DFT results

Q: What does the RPA on the volume (on PBEsol's orbitals) give for RbTl2IBr2 (P-3m1, No. 164)?
A: The volume by the RPA is 39.91 Å³ per atom.

Task: estimate the the RPA on the volume (on PBEsol's orbitals) result for Rb2PdBr3F (Amm2, No. 38).
Answer: volume by the RPA 30.20 Å³ per atom

Task: estimate the the RPA on the volume (on PBEsol's orbitals) result for KBe4SbO7 (P6_3mc, No. 186).
Answer: volume by the RPA 8.97 Å³ per atom

Q: What does the RPA on the volume (on PBEsol's orbitals) give for Fr2PdBr4 (P4/mmm, No. 123)?
A: The volume by the RPA is 42.94 Å³ per atom.

In experiments on RbF (Fm-3m), the volume is 22.43 Å³/atom (diffraction).
Q: What does the RPA on the volume (on PBE's orbitals) give for B2 RbF?
A: The volume by the RPA is 19.02 Å³ per atom.

Task: estimate the the RPA on the volume (on PBEsol's orbitals) result for Cs2PdBr3Cl (Amm2, No. 38).
Answer: volume by the RPA 39.49 Å³ per atom

Q: What does the RPA on the volume (on PBEsol's orbitals) give for BeAl2S4 (I-42m, No. 121)?
A: The volume by the RPA is 19.01 Å³ per atom.